Calculated properties

crystal	space group	case	measured	functional	remark	result
hexagonal close-packed Li	-	uniaxial strain ε = +3% along [0001]	unstrained Li (β (A3, hcp), P63/mmc): a = 3.111 Å (below 78 K)	PBEsol	doubtful: the k-mesh, or the interpolation on it, may be too coarse	cell parameter a 3.028 angstrom; lattice parameter c 5.230 angstrom; mean NN distance 3.028 angstrom; minimum first-shell distance around Li 3.028 angstrom; longest Li bond length in the first coordination shell 3.145 angstrom; average strain perpendicular to the loading direction -0.155 %
W2Al3	I4/mmm	-	-	PBEsol	-	cell parameter a 3.324 angstrom; lattice parameter c 13.78 angstrom; ρ 9.787 g/cm³; mean NN distance 2.644 angstrom
Al	-	P = 9 GPa	Al (Fm-3m) at ambient pressure: density = 2.7 g/cm³ (cast); Al (face-centred cubic, Fm-3m) at ambient pressure: a = 4.048 Å (303 K, synchrotron powder XRD)	PBEsol	-	cell parameter a 3.897 angstrom; ρ 3.028 g/cm³; mean NN distance 2.756 angstrom; minimum first-shell distance around Al 2.756 angstrom; longest Al bond length in the first coordination shell 2.756 angstrom; ΔV/V0 -8.500 %
MgO	-	-	a = 4.211 Å (periclase, powder, from sulfate calcined at 1200-1500 C, 30 nm crystallites), density = 3.6 g/cm³ (periclase, specific gravity)	PBEsol	-	cell parameter a 4.210 angstrom; ρ 3.589 g/cm³; mean NN distance 2.105 angstrom; mean Mg–neighbor distance (6 nearest neighbors) 2.105 angstrom
brucite MgH2O2	P-3m1	+1% uniaxial strain along [11-20]	unstrained MgH2O2 (brucite, P-3m1): a = 3.147, c = 4.769 Å (299 K, X-ray diffraction), density = 2.37 g/cm³ (298 K)	PBE+D3(BJ)	-	cell parameter a 3.154 angstrom; lattice parameter c 4.579 angstrom; ρ 2.439 g/cm³; mean NN distance 1.191 angstrom; average strain perpendicular to the loading direction -0.199 %
antifluorite K2Te	-	-	a = 8.15 Å (fluorite, X-ray diffraction), density = 2.51 g/cm³ (fluorite, X-ray)	PBEsol	-	cell parameter a 8.100 angstrom; ρ 2.572 g/cm³; mean NN distance 3.507 angstrom; mean K–neighbor distance (4 nearest neighbors) 3.507 angstrom
MAX-phase Ti2AlN	-	biaxial ε∥ = +1%, (0001) plane	unstrained Ti2AlN (P63/mmc): a = 2.99, c = 13.61 Å; unstrained Ti2AlN (hexagonal H phase, P63/mmc): density = 4.3 g/cm³ (calculated from lattice parameters)	PBEsol	-	cell parameter a 2.994 angstrom; lattice parameter c 13.44 angstrom; ρ 4.351 g/cm³; mean NN distance 2.257 angstrom; minimum first-shell distance around Ti 2.071 angstrom; longest Ti bond length in the first coordination shell 2.071 angstrom
GaBPSb	P3m1	biaxial ε∥ = +2%, (0001) plane	-	PBEsol	-	cell parameter a 3.817 angstrom; lattice parameter c 6.241 angstrom; ρ 4.920 g/cm³; mean NN distance 2.168 angstrom; minimum first-shell distance around Ga 2.359 angstrom; longest Ga bond length in the first coordination shell 2.359 angstrom
Si2GeSn	P-4m2	-1% biaxial strain in the (001) plane	-	r2SCAN	-	cell parameter a 4.041 angstrom; lattice parameter c 5.844 angstrom; ρ 4.307 g/cm³; mean NN distance 2.463 angstrom; minimum first-shell distance around Si 2.431 angstrom; longest Si bond length in the first coordination shell 2.559 angstrom
B1 SrTe	-	P = 1 GPa	SrTe (rock salt, Fm-3m) at ambient pressure: a = 6.65 Å; SrTe (rock-salt, Fm-3m) at ambient pressure: density = 4.83 g/cm³	PBEsol	-	cell parameter a 6.556 angstrom; ρ 5.072 g/cm³; mean NN distance 3.278 angstrom; minimum first-shell distance around Sr 3.278 angstrom; longest Sr bond length in the first coordination shell 3.278 angstrom; ΔV/V0 -2.604 %
cubic AlP	-	P = 2 GPa	AlP (cubic, F-43m) at ambient pressure: density = 2.4 g/cm³ (300 K); AlP (sphalerite, F-43m) at ambient pressure: a = 5.451 Å (298 K)	PBEsol	-	cell parameter a 5.428 angstrom; ρ 2.408 g/cm³; mean NN distance 2.350 angstrom; minimum first-shell distance around Al 2.350 angstrom; longest Al bond length in the first coordination shell 2.350 angstrom; ΔV/V0 -2.176 %
Nb2C	P-3m1	-	a = 3.122, c = 4.964 Å (Mo2C type), density = 7.85 g/cm³ (Mo2C type, x-ray)	PBEsol	-	cell parameter a 3.110 angstrom; lattice parameter c 4.947 angstrom; ρ 7.927 g/cm³; mean NN distance 2.180 angstrom; minimum first-shell distance around Nb 2.180 angstrom; longest Nb bond length in the first coordination shell 2.180 angstrom
SiGe	P-3m1	-	-	r2SCAN	-	cell parameter a 3.907 angstrom; lattice parameter c 6.460 angstrom; ρ 3.917 g/cm³; mean NN distance 2.396 angstrom; minimum first-shell distance around Ge 2.413 angstrom; longest Ge bond length in the first coordination shell 2.420 angstrom
Ni2GeSi	Pmm2	-	-	PBEsol	-	cell parameter a 3.075 angstrom; unit-cell edge length b 3.305 angstrom; lattice parameter c 4.742 angstrom; ρ 7.516 g/cm³; mean NN distance 2.337 angstrom
Al3PAs2	P3m1	-	-	PBEsol	-	cell parameter a 3.967 angstrom; lattice parameter c 9.717 angstrom; ρ 3.281 g/cm³; mean NN distance 2.413 angstrom
B2 NiAl	Pm-3m	-	a = 2.887 Å (298 K), density = 5.9 g/cm³ (B2)	PBEsol	-	cell parameter a 2.863 angstrom; ρ 6.063 g/cm³; mean NN distance 2.479 angstrom; mean Ni–neighbor distance (8 nearest neighbors) 2.479 angstrom
vacancy-ordered double perovskite Cs2SnCl6	Fm-3m	-	a = 10.355 Å (powder, diffraction)	r2SCAN	-	cell parameter a 10.46 angstrom; ρ 3.469 g/cm³; mean NN distance 2.731 angstrom; mean Cl NN distance 2.454 angstrom
ZnSe	-	P = 0.5 GPa	ZnSe (cubic, F-43m) at ambient pressure: a = 5.669 Å, density = 5.262 g/cm³ (single crystal, 298 K)	PBEsol	-	cell parameter a 5.625 angstrom; ρ 5.389 g/cm³; mean NN distance 2.435 angstrom; minimum first-shell distance around Zn 2.435 angstrom; longest Zn bond length in the first coordination shell 2.435 angstrom; ΔV/V0 -0.723 %
RuIrCuAl	P4mm	-	-	PBEsol	-	cell parameter a 2.853 angstrom; lattice parameter c 6.380 angstrom; ρ 12.27 g/cm³; mean NN distance 2.526 angstrom
rhombohedral Bi	R-3m	-	a = 4.537, c = 11.837 Å (A7, 293 K), density = 9.8 g/cm³ (rhombohedral, 298 K)	PBEsol	-	cell parameter a 4.528 angstrom; lattice parameter c 11.63 angstrom; ρ 10.08 g/cm³; mean NN distance 3.080 angstrom; minimum first-shell distance around Bi 3.080 angstrom; longest Bi bond length in the first coordination shell 3.449 angstrom
cubic SrCl2	-	-	a = 7 Å (cubic), density = 3.052 g/cm³ (cubic, 298 K)	PBEsol	-	cell parameter a 6.906 angstrom; ρ 3.196 g/cm³; mean NN distance 2.990 angstrom
Li2CuSb	F-43m	uniaxial strain ε = +1% along [111]	-	PBEsol	-	cell parameter a 6.271 angstrom; ρ 5.366 g/cm³; mean NN distance 2.708 angstrom; minimum first-shell distance around Cu 2.707 angstrom; longest Cu bond length in the first coordination shell 2.739 angstrom; average strain perpendicular to the loading direction -0.096 %
shandite-type Ni3Sn2S2	-	biaxial ε∥ = +1.5%, (0001) plane	unstrained Ni3Sn2S2 (rhombohedral, R-3m): density = 6.97 g/cm³ (calculated from X-ray cell); unstrained Ni3Sn2S2 (shandite, rhombohedral, R-3m): a = 5.468, c = 13.192 Å (293 K, hexagonal setting, powder XRD)	PBEsol	-	cell parameter a 5.506 angstrom; lattice parameter c 12.90 angstrom; ρ 7.024 g/cm³; mean NN distance 2.318 angstrom; minimum first-shell distance around S 2.159 angstrom; longest S bond length in the first coordination shell 2.159 angstrom
CdTe	Cmc21	-	CdTe (sphalerite, F-43m): density = 5867 kg/m³	PBEsol	-	cell parameter a 4.588 angstrom; unit-cell edge length b 7.937 angstrom; lattice parameter c 7.520 angstrom; ρ 5.821 g/cm³; mean NN distance 2.811 angstrom; mean Cd–neighbor distance (4 nearest neighbors) 2.812 angstrom